Bi2CdS4 (space group C2/m) / r2SCAN-L / mean atomic volume: 25.2 Å³ per atom
rutile SnO2 (space group P42/mnm) / MS2 / E_f: -1.72 eV/atom [measured: formation enthalpy -580.7 kJ/mol, or -2.006 eV/atom (tetragonal, 298 K)]
V5Si3 (pentavanadium trisilicide) (space group I4/mcm) / vdW-DF3-opt2 / E_f: -0.57 eV/atom [measured: formation enthalpy -393 kJ/mol (298 K)]
NaCl-type potassium iodide / vdW-DF3-opt2 (remark: without LO-TO splitting) / highest phonon wavenumber at q = 0 (without LO–TO splitting): 109 cm^-1 [measured: KI (Fm-3m): highest zone-centre phonon 101 cm⁻¹ (film, far-infrared transmission)]
erbium ferrite orthoferrite / r2SCAN+U (remark: 4f moments left out) / spin moment at the Fe site: 3.93 Bohr magnetons [measured: ordered moment 4.6 μB (orthorhombic perovskite, for Fe, neutron diffraction)]
MgFe2O4 (space group Imma) / r2SCAN+D4 / spin moment at the Fe site: 3.79 Bohr magnetons [measured: MgFe2O4 (spinel, Fd-3m): ordered moment 3.89 μB (for Fe, Fe3+ on tetrahedral A site, 14 mol% Mg on A sites, neutron diffraction)]
tetragonal sodium tetrathioantimonate (space group P-421c) / PBE0 (remark: the highest polar mode's) / zone-center TO phonon frequency: 403 cm^-1
chalcopyrite cadmium silicon diarsenide / r²SCAN / cohesive energy: 3.07 eV/atom
cubic vanadium(III) nitride / rVV10 / elastic modulus C33: 521 GPa / elastic modulus C44: 118 GPa / elastic modulus C66: 118 GPa [measured: VN (Fm-3m): C44 133 GPa (film, line-focus acoustic microscopy)]
rock-salt CaSe (space group Fm-3m) / BLYP / bulk modulus B_0: 44 GPa [measured: bulk modulus 51 GPa]
BaZnOS (barium zinc oxysulfide) (space group Cmcm) / optB86b-vdW / E_f: -1.96 eV/atom
filled skutterudite CeFe4P12 (space group Im-3) / HSEsol / computed electronic band gap: 0.00 eV [measured: band gap 0.1 eV (filled skutterudite, NMR)]
YCl3 (yttrium trichloride) (space group C2/m) / r2SCAN+rVV10 / cohesive energy: 4.75 eV/atom [measured: cohesive energy 4.64 eV per atom (heats of formation)]
rock-salt EuS (space group Fm-3m) / HSEsol / elastic modulus C33: 136 GPa / elastic modulus C44: 28.9 GPa / elastic modulus C66: 28.9 GPa [measured: C44 27.3 GPa (cubic, 77 K)]
AuIn2 (space group Fm-3m) / HSE06+D3 / mean atomic volume: 22.4 Å³ per atom [measured: volume 22.91 Å³/atom (diffraction)]
Heusler Mn2VGa / MACE-MPA-0 (a learned potential that was trained on PBE), at its own relaxed structure and not DFT's / mean atomic volume: 12.5 Å³ per atom [measured: volume 14.15 Å³/atom (diffraction)]
ZrI3 (space group Pmmn) / r2SCAN+rVV10, corrected for spin-orbit coupling / computed electronic band gap: 0.25 eV
defect chalcopyrite mercury selenogallate / r2SCAN+D4 / a-axis lattice constant: 5.770 Å / c lattice constant: 10.792 Å [measured: a = 5.715, c = 10.78 Å (defect chalcopyrite, 298 K)]
KYbSiS4 (space group P21) / rVV10 / mean atomic volume: 24.5 Å³ per atom [measured: volume 24.10 Å³/atom (298 K, diffraction)]
C14 Laves phase NbFe2 / r2SCAN0 / a-axis lattice constant: 4.971 Å / c lattice constant: 8.138 Å [measured: a = 4.84, c = 7.88 Å (C14)]
α-zirconium tungstate / r2SCAN+rVV10, corrected for spin-orbit coupling / computed electronic band gap: 4.12 eV [measured: band gap 4.0 eV]
CrOCl (chromium(III) oxide chloride) (space group Pmmn) / r2SCAN+rVV10 / elastic modulus C33: 34.6 GPa / elastic modulus C44: 14.0 GPa / elastic modulus C66: 62.2 GPa
K2Hg3Sn2S8 (space group Aea2), on the r2SCAN+rVV10 structure / r2SCAN+rVV10 with independent particles and HSE06's gap, where absorption reaches 1 per μm (remark: by direct transitions alone, 0.91 eV above the indirect gap) / computed E_g (optical): 3.05 eV [measured: optical gap 2.4 eV (at an unstated temperature)]
LaAgSb2 (space group P4/nmm) / revPBE / mean atomic volume: 27.5 Å³ per atom